Calculated properties

Compound	Symmetry	System	measured	Method	Remark	Result
ordered W<sub>0.75</sub>Mo<sub>0.25</sub>Si<sub>2</sub>	P2/m, No. 10	W-site Ta (site 1 of 2), 1 in 6	-	PBEsol	-	lattice constant a 4.538 Å; b lattice parameter 4.536 Å; c-axis lattice parameter 7.856 Å; average distance from the dopant site to its 10 nearest neighbors 2.627 Å; relative change in volume per atom 0.884 %
ordered Hf<sub>0.5</sub>Ti<sub>0.5</sub>SeTe	P3m1, No. 156	-	-	PBEsol	doubtful: it includes the strain energy of another functional's geometry	ΔE<sub>f</sub> -0.99 eV per atom
ordered Sn<sub>0.5</sub>Ge<sub>0.5</sub>	P-3m1, No. 164	Ge-site P (next to 1 Ge and 3 Sn), 6.25% P	-	optB88-vdW	-	N(E) within ~0.4 eV of E<sub>F</sub> 0.165 states/eV per atom
FeCoNiAl	P4mm, No. 99	-	-	PBEsol	-	ΔE<sub>f</sub> -0.28 eV per atom
GaN	-	neutral missing N atom, 36-atom cell, N-rich	-	MACE-MPA-0 (machine-learned potential)	-	E<sub>form</sub> 3.59 eV
ordered Ta<sub>0.8</sub>Nb<sub>0.2</sub>N	P-6m2, No. 187	neutral missing N atom (site 3 of 3), 40-atom cell	-	PBEsol	-	N(E) within ~0.4 eV of E<sub>F</sub> 0.166 states/eV per atom
ordered ZnIn<sub>1.5</sub>Ga<sub>0.5</sub>Te<sub>4</sub>	C2, No. 5	-	-	PBEsol	-	crystal density 5.814 g/cm3; average nearest-neighbour interatomic distance 2.680 Å; lattice constant a 8.541 Å; b lattice parameter 12.24 Å; c-axis lattice parameter 8.555 Å; lattice parameter β (conventional cell) 90.05 degrees
marcasite-type RuAs2	Pnnm	-	volume = 16.61 Å³/atom (diffraction)	r²SCAN	-	volume 16.9 Å3/atom
ordered Ge<sub>2.5</sub>Si<sub>0.5</sub>N<sub>4</sub>	I-4, No. 82	-	-	PBE	doubtful	ΔE<sub>f</sub> -0.09 eV per atom
ScSbSeTe<sub>2</sub>	R3m, No. 160	Te-site I (next to 3 Sc), 1 in 14	-	PBE+D3(BJ)	-	lattice constant a 4.049 Å; c-axis lattice parameter 29.42 Å; average distance from the dopant site to its 3 nearest neighbors 2.955 Å; relative change in volume per atom 0.421 %
NbMo	Cmmm, No. 65	(010) facet, 18.2 Å film	-	PET-OMat-S (machine-learned potential)	-	E<sub>surf</sub> 2.38 J/m^2
Fe3Ni2	R-3m	(0001) surface, 12.3 Å film	-	LDA	-	N(E) within ~0.2 eV of E<sub>F</sub> 1.402 states/eV per atom; spin polarization near E<sub>F</sub> -76.75 %; maximum site-projected spin moment 3.106 Bohr magnetons
LiFe<sub>6</sub>Ge<sub>4</sub>	R-3m, No. 166	(0001) facet, 12.7 Å film	-	PBEsol	-	E<sub>surf</sub> 1.75 J/m^2
Ta	Im-3m, No. 229	(111) facet, 6.6 Å film	-	PBEsol	-	average nearest-neighbour interatomic distance 2.676 Å; extent of the slab's atomic coordinates along the surface normal 5.062 Å; shortest interatomic distance d<sub>min</sub> 2.531 Å
ordered In<sub>0.5</sub>Al<sub>0.5</sub>Bi	Amm2, No. 38	(010) facet, 12.1 Å film	-	r²SCAN	-	E<sub>vac</sub> − E<sub>F</sub> 4.28 eV
Y<sub>2</sub>SiGeO<sub>7</sub>	Cm, No. 8	-	-	PBEsol	-	average electron effective mass 0.48 m_e
BeTiCTe	R3m, No. 160	(11-20) facet, 8.4 Å film	-	PBE	doubtful: the cells may differ in a second way, such as a distortion that only some of them made, so their differences needn't come from the stated change	N(E) within ~0.2 eV of E<sub>F</sub> 0.549 states/eV per atom
Ni4Mn3Al	Im-3m	neutral Ni vacancy, 32-atom cell	-	PBEsol	-	N(E) within ~0.4 eV of E<sub>F</sub> 0.731 states/eV per atom; spin polarization near E<sub>F</sub> -26.34 %; net spin magnetization integrated over the cell 50.78 Bohr magnetons; maximum site-projected spin moment 3.374 Bohr magnetons
WMo4	I4/m	(110) surface, 4.9 Å film	-	r²SCAN	-	N(E) within ~0.2 eV of E<sub>F</sub> 0.938 states/eV per atom
zinc-blende Si<sub>0.5</sub>Ge<sub>0.5</sub>	F-43m, No. 216	(110) facet, 9.8 Å film, hydrogen-capped	-	AM05	-	electron affinity (EA) 3.43 eV
Zn<sub>6</sub>As<sub>3</sub>BrCl<sub>2</sub>	P31m, No. 157	(10-10) facet, 18.5 Å film	-	PET-MAD-S 1.6 (machine-learned potential)	-	E<sub>surf</sub> 0.17 J/m^2
L12 Fe<sub>3</sub>Pt	Pm-3m, No. 221	Fe-site Co, 8.33% Co	-	PBE	-	N(E) within ~0.4 eV of E<sub>F</sub> 1.044 states/eV per atom; spin polarization near E<sub>F</sub> -52.61 %; net spin magnetization integrated over the cell 33.28 Bohr magnetons; maximum site-projected spin moment 2.763 Bohr magnetons
ordered Mg<sub>0.2</sub>Cd<sub>0.8</sub>Se<sub>0.6</sub>Te<sub>0.4</sub>	Cm, No. 8	-	-	PBEsol	-	lattice constant a 14.60 Å; b lattice parameter 4.418 Å; c-axis lattice parameter 10.78 Å
ordered Sn<sub>0.25</sub>Si<sub>0.75</sub>	P3m1, No. 156	neutral Si antisite on the Sn site, 36-atom cell	-	PBE	-	average outward relaxation of the first-neighbor shell around the defect -0.178 Å; displacement d<sub>max</sub> of the most displaced host atom 0.187 Å